Compound & Symmetry & System & Functional & Computed bandgap energy [eV] & measured \\
\hline
YSeCl & P21/m & - & HSE & 3.44 & - \\
InCs$_{2}$F$_{5}$ & P4/mmm, No. 123 & - & r²SCAN & 5.93 & - \\
hexagonal TiBaS$_{3}$ & P6$_{3}$/mmc, No. 194 & - & HSE & 0.18 & band gap 0.27 eV (lowest infrared absorption edge) \\
NaCs$_{3}$Ge$_{4}$ & Cmcm, No. 63 & - & HSE & 1.48 & - \\
WGe$_{2}$ & I4/mmm, No. 139 & - & r²SCAN & 0.00 & - \\
Bi$_{3}$Ba$_{4}$KO & I4/mcm, No. 140 & - & r2SCAN+rVV10 & 1.06 & - \\
Ca(ClO2)2 & C2/m & start: r²SCAN & GW (G0W0 from r2SCAN) & 5.62 & - \\
α-AlNaO$_{2}$ & - & - & r²SCAN & 5.82 & - \\